Calculated properties

## LaBrI2 (space group P21/m), (001) surface, 7.5 Å film
HSEsol+SOC results
calculated bandgap energy: 3.6 eV

## ordered Mg0.5Cd0.5S, slab cut parallel to the (010) plane, thickness ≈ 13 Å
HISS results
calculated bandgap energy: 2.7 eV

## MgZn2Cd3S2Se4 (space group Cm)
DFT-r2SCAN results
calculated bandgap energy: 1.6 eV

## Cu3TaSSe3 (space group R3m)
mBJ results
calculated bandgap energy: 1.9 eV

## Sc4TaS2 (space group Cmcm)
DFT-HSE06 results
calculated bandgap energy: 0.0 eV

## ordered Mg0.5Hg0.5S, slab cut parallel to the (010) plane, film thickness ~9 Å, plane indexed on the ordered lattice, Pb replacing the outermost Hg atoms
vdW-DF3-opt1 results
calculated bandgap energy: 1.4 eV

## SrMgH4 (space group Cmc21)
DFT-PBEsol results
calculated bandgap energy: 2.3 eV

## (110)-oriented Y2CoZn surface (space group Fm-3m), 9.6 Å thick
r2SCAN+rVV10 results
calculated bandgap energy: 0.0 eV

## (11-20)-oriented Mo2CSi surface (space group P-6m2), 7.4 Å thick
DFT-HSE06 results
calculated bandgap energy: 0.0 eV

## Hf2Ta3, (001) film, about 9 Å thick ({433} on the underlying cubic axes), with Sc for the outermost Hf
DFT-PBEsol results
calculated bandgap energy: 0.0 eV

## (11-20)-oriented CoPt3Cu3 surface (space group R3m), 6.6 Å thick
DFT-PBEsol results
calculated bandgap energy: 0.0 eV

## Bi4Sb2SeTe8 (space group Cm), freestanding sheet, 1-layer slab
sX-LDA results
calculated bandgap energy: 1.0 eV

## (101)-oriented La4Y4Sc surface (space group I4/mmm), 9.1 Å thick
DFT-HSE06 results
calculated bandgap energy: 0.0 eV

## (11-20)-oriented Ti4AlSnC2 surface (space group P-6m2), 4.6 Å thick
HSE12s results
calculated bandgap energy: 0.0 eV

## (100)-oriented PbCd4Te5 surface (space group Imm2), 9.2 Å thick
MS2 results
calculated bandgap energy: 1.5 eV

## SrAu2Al2 (space group I4/mmm)
v2-sregTM results
calculated bandgap energy: 0.0 eV

## Ti2Sn3S4Se6 (space group Cm), freestanding sheet, 2 layers thick
HSE06+D3(BJ) results
calculated bandgap energy: 1.0 eV

## ScI3 (space group R-3), freestanding sheet, 1-layer slab
HISS results
calculated bandgap energy: 3.7 eV

## Ni7Li3Cu2 (space group Pmm2)
DFT-HSE06 results
calculated bandgap energy: 0.0 eV

## AlSiO3 (space group P-31m)
r2SCAN+D4 results
calculated bandgap energy: 5.9 eV

## Nb2W2Mo3 (space group C2/m)
HSE03+SOC results
calculated bandgap energy: 0.0 eV

## (0001)-oriented Nb4W3 surface (space group R-3m), 13.0 Å thick
WC results
calculated bandgap energy: 0.0 eV

## half-Heusler LiMgN
DFT (LDA) results
calculated bandgap energy: 2.4 eV
experiment: LiMgN (alloy, Fm-3m): band gap = 3.3 eV

## BiSeBr (space group P63mc), sheet, 3 layers
HSE12 results
calculated bandgap energy: 1.7 eV
experiment: bulk BiSeBr (Pnma): optical gap = 1.54 eV (light polarised E perpendicular to c)

## Si3Ge2Sn (space group Cm)
DFT-PBEsol results
remark: doubtful: the gap is so narrow that the bands may be crossed or inverted
calculated bandgap energy: 0.1 eV

## FrInO2 (space group I-42d), (110) surface, 6.7 Å film
DFT-HSE06 results
calculated bandgap energy: 2.7 eV

## (100)-oriented CdHg2Zn2Se5 surface (space group Imm2), 8.3 Å thick
DFT-HSE06 results
calculated bandgap energy: 1.7 eV

## Ag2SnTe3 (space group Fdd2)
DFT-r2SCAN results
calculated bandgap energy: 0.0 eV
experiment: Ag2SnTe3 (phase not stated): band gap = 0.08 eV (thermal gap, transport)

## CdSiSbAs (space group I212121)
GW (G₀W₀@HSE06) results
calculated bandgap energy: 1.0 eV

## BaCa4Te2Se3 (space group Cm)
DFT-r2SCAN results
calculated bandgap energy: 2.1 eV

## ZrCuSn (space group P63mc)
DFT-HSE06 results
calculated bandgap energy: 0.0 eV

## IrPdSi2 (space group P21/m)
r2SCAN+SOC results
calculated bandgap energy: 0.0 eV